Crystal  Symmetry  System  measured  Functional  Remark  Result
CsCl-type PdCu  -  -  band gap = 0 eV (metallic, no gap)  PW91  -  calculated band gap 0.00 eV
HfO2 (hafnia)  P4_2/nmc  -  -  PBEsol  -  lowest optical phonon at the zone centre (negative if imaginary) 104.5 cm⁻¹
half-Heusler TaFeSb  F-43m  -  -  PBEsol  without LO-TO splitting  highest zone-center phonon 278 cm-1
cementite-type Pd3P  -  +1.6% [010] uniaxial strain, lateral dimensions fixed  -  r²SCAN  -  mean distance to the nearest neighbour 2.323 Å; shortest distance from Pd to its first shell of neighbours 2.312 Å; longest distance from Pd to its first shell of neighbours 2.653 Å